Compound & Symmetry & Case & Theory & Remark & Result & measured \\
\hline
tetragonal HfTi2N2O & I4mm & (110) surface, film thickness 6.5 Å & revPBE & - & D(E) averaged from about 0.2 eV below to about 0.2 eV above E_F 0.450 states/eV per atom & - \\
ordered Sb2S1.5Te1.5 & - & two-dimensional structure & PBE & - & lattice parameter a 4.108 Å; b lattice parameter 7.220 Å; thickness d from the bottommost to the topmost atom 7.444 Å & - \\
CuAl3 & P-3m1 & Ge substituting for Al (next to 9 Al and 3 Cu), 1 in 27 & PET-OMat-S (machine-learned potential) & - & substitutional energy 0.46 eV & - \\
monoclinic LaYNb2O8 & C2 & neutral La(i) defect, 24-atom host supercell, chemical potentials taken from the elemental phases & MACE-MPA-0 (machine-learned potential) & - & defect formation energy 2.65 eV & - \\
trigonal Cd3S2Se & P-3m1 & - & r²SCAN+D4 & doubtful: it includes the strain energy of another functional's geometry & formation enthalpy -0.75 eV/atom & - \\
zinc-blende HgSe & F-43m & - & r²SCAN & - & lattice parameter a 6.193 Å; crystal density 7.818 g/cm3; mean nearest-neighbour distance 2.682 Å; shortest interatomic distance 2.682 Å & a = 6.08 Å, density = 8.21 g/cm³ (cubic, 298 K) \\
TlBiSe2 & R-3m & (11-20) surface, 10.8 Å film & HSE03 & - & CBM depth below vacuum 4.27 eV & - \\
monoclinic YSc2Al2N5 & C2/m & - & PBEsol & - & formation enthalpy -1.61 eV/atom & - \\
fluorite zirconia & - & - & PBEsol & - & Hill-averaged shear modulus G_H 111.1 GPa; E_Hill 290.9 GPa; Poisson's ratio (Voigt–Reuss–Hill average) 0.309; longitudinal sound speed in the polycrystalline material 7.997 km s⁻¹; isotropic aggregate V_S 4.203 km s⁻¹; Θ_D (elastic) 632.2 K & Young's modulus = 200 GPa (cubic, ceramic, 293 K), Poisson's ratio = 0.32 (cubic, ceramic, cubic form); ZrO2 (monoclinic, P21/c): shear modulus = 97 GPa (polycrystal, extrapolated to zero porosity); ZrO2 (phase not stated): longitudinal speed of sound = 7020 m/s, or 7.02 km/s (ceramic, sample density 5.70 g/cm3), transverse speed of sound = 3660 m/s (ceramic, sample density 5.70 g/cm3) \\
trigonal PbSbAsO6 & P312 & - & PBEsol & - & V/N 13.7 Å³/atom & - \\
trigonal ZrMoCN & P3m1 & (11-20) surface, film thickness 7.5 Å & PET-OMat-S (machine-learned potential) & - & γ_surf 2.25 J/m2 & - \\
trigonal SnGe2SeTe2 & P3m1 & (010) surface, film thickness 6.3 Å & PBE & - & VBM depth below vacuum 4.81 eV & - \\